First-principles data

ferric arsenate (space group P-421m, no. 113) / r²SCAN+U / mean atomic volume: 10 Å³ per atom; vs measured: FeAsO4 (P21/c): volume 12.36 Å³/atom (diffraction)
gadolinium osmium boride GdOsB2 (space group Pnma, no. 62) / DFT (r2SCAN) / site magnetic moment (max.): 6.97 Bohr magnetons / magnetization: 1.59 T / Fermi-level spin polarization magnitude: 4 % / energy change from FM to the most stable non-FM ordering: 11 meV per magnetic atom
titanium vanadium cobalt boride TiV2Co3B3 (space group Amm2, no. 38) / DFT (r2SCAN) / site magnetic moment (max.): 1.09 Bohr magnetons / magnetization: 0.54 T / Fermi-level spin polarization magnitude: 58 % / energy change from FM to the most stable non-FM ordering: 47 meV per magnetic atom
GeI3 (space group R-3) / r²SCAN+rVV10 / ρ_calc: 5.32 g/cm3 / energy above the lowest-energy combination of other phases: 189 meV/atom / cohesive energy of the solid: 2.22 eV/atom
cubic AgMgF3 / DFT-PBE / calculated E_g (direct): 2.68 eV
Mg(HF)2(BF4)2 (space group P21/c, no. 14), orbitals: B F H Mg / r²SCAN+rVV10 / Mg s-projected share of the lowest unoccupied states of the isolated monolayer: 32 %
Mn8Co5Pd3 (space group Pm-3m) / DFT (r2SCAN) / formation enthalpy: -0.2 eV/atom
cesium palladium arsenide Cs2PdAs2 (space group Cmcm, no. 63) / r²SCAN+rVV10 / ρ_calc: 5.50 g/cm3 / energy above the lowest-energy combination of other phases: 223 meV/atom / cohesive energy of the solid: 2.86 eV/atom / electronic DOS g(E_F): 0.82 per eV per atom